crystal, symmetry, system, theory, remark, result, observed
Cu3N, P6_322, -, SevenNet-l3i5 (machine-learned potential), -, average volume per atom 11 Å³ per atom, Cu3N (Pm-3m): volume = 13.87 Å³/atom (diffraction)
Zn6HgBeS8, P3m1, -, PET-MAD-S 1.6 (machine-learned potential), -, average volume per atom 20 Å³ per atom, -
ordered CdS0.5Se0.5, R3m, (0001) plane strained biaxially by +1.5%, DFT (r2SCAN), -, conduction-band effective mass 0.11 m0, -
Ni3CoSi8, P4/mmm, -, PW91, -, density of states N(E) averaged over approximately E_F ± 0.4 eV 0.216 states/eV per atom, -
pyrite-type GeO2, -, cell parameters taken from RuO2, hybrid DFT (HSE06), -, calculated E_g 2.0 eV, "unstrained GeO2 (rutile, P42/mnm): band gap = 4.6 eV"
CdMgGeSiO6, R3, (0001) plane strained biaxially by -3%, DFT (r2SCAN), -, strain along the (0001) plane normal 2.113 %, -
MoCaBa2O6, I4/m, -, DFT-PBEsol, -, average volume per atom 14 Å³ per atom, MoCaBa2O6 (Fm-3m): volume = 14.71 Å³/atom (diffraction)
Ti2SrBaO6, Amm2, -, SevenNet-l3i5+D3(BJ) (machine-learned potential), -, average volume per atom 13 Å³ per atom, -
Tl2KAsO4, I-42m, -, DFT (r2SCAN), -, conduction-band effective mass 0.51 m0, -
Zn4S2SeTe, P3m1, -, PBE+D3(BJ), -, conduction-band effective mass 0.13 m0, -
BiCu2SbS4, P2_1/m, +1.2% [010] uniaxial strain, DFT-PBE, -, strain-induced change in total energy 0.575 meV atom⁻¹; σ_uniaxial (tensile > 0) 0.796 GPa, -
CuAlI4, -, "sheet, +0.5% biaxial strain in its plane", PW91, -, EA 4.3 eV, -
Mo3LiSe6, P-3m1, -, PBE+D3(BJ), -, average volume per atom 18 Å³ per atom, -
LiNbO3, Amm2, -, DFT-PBE, -, average volume per atom 13 Å³ per atom, "LiNbO3 (R3c): volume = 10.63 Å³/atom (293 K, diffraction)"
ZnCdSSe, P3m1, -, DFT-PBEsol, -, density 5.093 g/cm^3; average distance from each atom to its closest neighbor 2.438 angstrom; unit-cell parameter a 4.033 angstrom; mean Cd-site bond distance (CN = 4) 2.549 angstrom, -
Cr2I2ClBr3, -, "sheet, biaxially strained in plane by +0.5%", DFT-PBE, doubtful, valence band maximum below the vacuum level 6.2 eV, -